DFT results

crystal, symmetry, system, theory, remark, result, measured
tantalum vanadium silicide Ta2VSi6, "C222, no. 21", -3% biaxial strain in the (001) plane, SevenNet-l3i5 (machine-learned potential), -, strain-induced change in total energy 22.00 meV/atom; ⟨σ∥⟩ (tension positive) -8.653 GPa, -
titanium orthosilicate, "P63mc, no. 186", -0.5% biaxial strain in the (0001) plane, MACE-MPA-0+D3(BJ) (machine-learned potential), -, volume per atom 21 Å³/atom, -
Al3GaO6, R3, -, PBEsol, -, lattice constant a 4.835 Å; length of lattice vector c 13.13 Å; density 4.623 g/cm^3; average nearest-neighbor distance 1.874 Å, -
C4Mo3Si2Ta3, "P3m1, no. 156", -, PET-OMat-S (machine-learned potential), -, lowest optical phonon frequency at Γ (imaginary shown as negative) 58.04 1/cm, -
Al2CS, R3m, -, HSE06@PBE, -, "computed direct gap Eg,dir 2.782 eV", -
ordered Si0.5Sn0.5, "Pm, no. 6", -, PET-OMat-S (machine-learned potential), -, ΔHf 0.2 eV/atom, -
mercury cadmium zinc selenide HgCd3Zn3Se7, "R3m, no. 160", -, PBEsol, -, volume per atom 26 Å³/atom, -
Hf2ZrTiO8, P2, -0.8% uniaxial strain along [001], PBE, doubtful, directionally averaged hole effective mass (harmonic mean) 2.850 m₀, -
yttrium scandate, "P63/mmc, no. 194", "+3% biaxial strain in the (0001) plane, other dimensions held", PBE, -, "computed direct gap Eg,dir 3.131 eV", -
yttrium tantalate, "P21, no. 4", "+2% biaxial strain in the (001) plane, other dimensions held", PBEsol, -, directionally averaged hole effective mass (harmonic mean) 1.868 m₀; ⟨σ∥⟩ (tension positive) 8.661 GPa, -
AlAsInSb, "Pmm2, no. 25", -, PW91, without LO-TO splitting, highest-frequency Γ mode without LO–TO splitting 315 1/cm, -
AlGaPSb, "Pmm2, no. 25", -, PBE+D3, -, volume per atom 25 Å³/atom, -
TaWCrC, P-3m1, P-3m1 order with 0% unlike pairs, PBE, -, volume per atom 13 Å³/atom, -
BaCdAlSi2, P3m1, -, PW91, -, mean density of states in a window of roughly ±0.2 eV centred on EF 0.462 states/eV per atom, -
MoS3Se3W2, -, two-dimensional (2D) nanosheet, HSE06@PBE, doubtful, ionization potential (IP) 5.5 eV, -
Sr2AlTaTe6, C2/m, -, r²SCAN, doubtful, mean density of states in a window of roughly ±0.2 eV centred on EF 0.186 states/eV per atom, -
ordered Cd0.25Zn0.75O, "Cm, no. 8", +2.4% biaxial strain in the (001) plane, PBEsol, -, volume per atom 13 Å³/atom, -
MnFePt6, P4/mmm, +0.5% uniaxial strain along [110], r²SCAN, -, lattice constant a 3.905 Å; length of lattice vector c 7.810 Å; density 17.87 g/cm^3; average nearest-neighbor distance 2.743 Å; shortest Pt–neighbor distance in the first coordination shell 2.740 Å; longest Pt–neighbour distance in the first coordination sphere 2.783 Å, -
BiGeSb3Te7, "P3m1, no. 156", -, r²SCAN, -, "computed direct gap Eg,dir 0.281 eV", -
ordered TiGa0.5Al0.5, "Cmmm, no. 65", +0.75% uniaxial strain along [010], PBE, -, lattice constant a 5.616 Å; b-axis lattice constant 8.122 Å; length of lattice vector c 2.817 Å; density 4.974 g/cm^3; average nearest-neighbor distance 2.808 Å; shortest Al–neighbor distance in the first coordination shell 2.808 Å, -
titanium iridium nickel silicide Ti4IrNi3Si4, "Pm, no. 6", -, MACE-MPA-0 (machine-learned potential), without LO-TO splitting, highest-frequency Γ mode without LO–TO splitting 380 1/cm, -
iron niobium sulfide FeNbS4, "P-6m2, no. 187", -, PBE+D3(BJ), -, ΔHf -0.8 eV/atom, -
PtNiGeSi, Pm, +2% biaxial strain in the (100) plane, PBEsol, -, longest Ge–neighbour distance in the first coordination sphere 2.902 Å; (100) out-of-plane strain -1.763 %, -
intermetallic MnRh2In5, "P-1, no. 2", -, PBE, -, magnetic moment per atom 0.4 Bohr magnetons per atom, -
sodium tetrachloroindate, "R-3m, no. 166", at 4.5 GPa, PBEsol, -, lattice constant a 4.777 Å; length of lattice vector c 19.36 Å; density 3.640 g/cm^3; average nearest-neighbor distance 2.563 Å; shortest In–neighbor distance in the first coordination shell 2.379 Å; longest In–neighbour distance in the first coordination sphere 2.379 Å, -
SrAl2ZrO6, P4/mmm, -, r²SCAN, -, volume per atom 10 Å³/atom, -
ordered AlSb0.5As0.5, "R3m, no. 160", -, PBE, without LO-TO splitting, highest-frequency Γ mode without LO–TO splitting 346 1/cm, -
intermetallic TmCoGa, "Pnma, no. 62", -, PBE, -, lattice constant a 6.623 Å; b-axis lattice constant 4.107 Å; length of lattice vector c 7.557 Å, -
Ni4O8SiTi, "F-43m, no. 216", -, PBEsol+U, -, magnetic moment per atom 0.6 Bohr magnetons per atom, -
intermetallic MoCo9, "P-6m2, no. 187", +1.6% biaxial strain in the (0001) plane, r²SCAN, -, magnetic moment per atom 1.6 Bohr magnetons per atom, -
anatase-type zirconia, "I41/amd, no. 141", -1% uniaxial strain along [001], PET-MAD-S 1.6 (machine-learned potential), -, volume per atom 14 Å³/atom, unstrained ZrO2 (P21/c): volume = 11.88 Å³/atom (diffraction)
L12 Co3Ta, -, at 5 GPa, PBEsol, -, volume per atom 11 Å³/atom, Co3Ta (Pm-3m) at ambient pressure: volume = 12.36 Å³/atom (diffraction)